compound & space group & case & functional & result & measured \\
\hline
Sr2Cu2HfSe5 & C2/m & - & HSE06 hybrid DFT & computed smallest direct band-gap energy E$_g$,dir 1.05 eV & - \\
monoclinic AlGaTe$_3$ & Cc & - & perturbation theory (r2SCAN) & ε$_∞$ (AMSET input) 8.6 & - \\
tetragonal Te$_5$O$_4$F$_{22}$ & I4$_1$/a & - & r2SCAN meta-GGA & volume per atom 15.2 A^3/atom & volume = 15.81 Å³/atom (diffraction) \\
trigonal Nb$_4$Sr$_5$O$_{15}$ & P$\bar{3}$m1 & gap: HSE06 & MPB, on r2SCAN with the gap of HSE06 & shortest wavelength with anomalous dispersion in a waveguide 627 nm & - \\
cubic TlLi & Fd$\bar{3}$m & - & r2SCAN meta-GGA & computed energy band gap 0.00 eV & - \\
orthorhombic Ta$_2$AlO$_6$ & Cmmm & gap: HSE06, wavelength: 589, thickness: 500 & r2SCAN with independent particles and HSE06's gap & variation of the optical absorption onset with polarisation 0.04 eV; α(589 nm) 3.20 per μm; theoretical maximum solar cell efficiency for a film 500 nm thick 29.1 %; ion-clamped dielectric constant within the independent-particle approximation (IPA) 5.92 & - \\
triclinic Na$_4$TiO$_4$ (sodium orthotitanate) & P$\bar{1}$ & - & r2SCAN meta-GGA & shear modulus 29 GPa; Young modulus 75 GPa & - \\
orthorhombic RhBiO$_3$ & Pnma & - & r2SCAN meta-GGA & ΔE$_f$ -1.07 eV/atom & - \\
cubic barium tin oxide & - & - & r2SCAN+rVV10 & volume per atom 14.0 A^3/atom & volume = 13.87 Å³/atom (diffraction) \\
tetragonal silver indium diselenide & - & - & r2SCAN meta-GGA & BTE-calculated LTC along the a axis at 300 K using r2SCAN 0.84 W/mK; b-axis lattice thermal conductivity at 300 K from the Boltzmann transport equation with r2SCAN 0.84 W/mK; r2SCAN BTE lattice thermal conductivity along c at 300 K 0.85 W/mK; r2SCAN BTE mean free path Λ$_{50}$ at 50% thermal conductivity accumulation at 300 K 25.5 nm; Tr(κ$_L$)/3 of the isotopically pure material at 300 K (BTE, r2SCAN functional) 0.85 W/mK; four-phonon scattering fraction for heat-carrying modes at 300 K from the Boltzmann transport equation with r2SCAN 39.7 % & thermal conductivity = 3 W/(m K) (298 K), thermal conductivity = 0.99 W/(m K) (polycrystal, 300 K) \\
CaGe3Se4 & R3m & - & r2SCAN meta-GGA & r2SCAN electronic dielectric constant 15.65 & - \\
tetragonal SnIn$_2$MgAs$_4$ & I$\bar{4}$2m & - & Boltzmann equation in r2SCAN+rVV10 & Wigner coherence term as a fraction of the total lattice thermal conductivity at 300 K (r2SCAN, Boltzmann transport) 0.67 %; κ$_{ph}$ anisotropy ratio (max/min, 300 K, r2SCAN-BTE) 1.01; minimum over directions of the lattice thermal conductivity κ$_l$ at 300 K from r2SCAN Boltzmann transport 12.52 W/mK; mean ratio of phonon line width to phonon frequency at 300 K (DFT-BTE, r2SCAN) 0.86 %; average κ$_L$ at 300 K (BTE, r2SCAN) 12.61 W/mK & - \\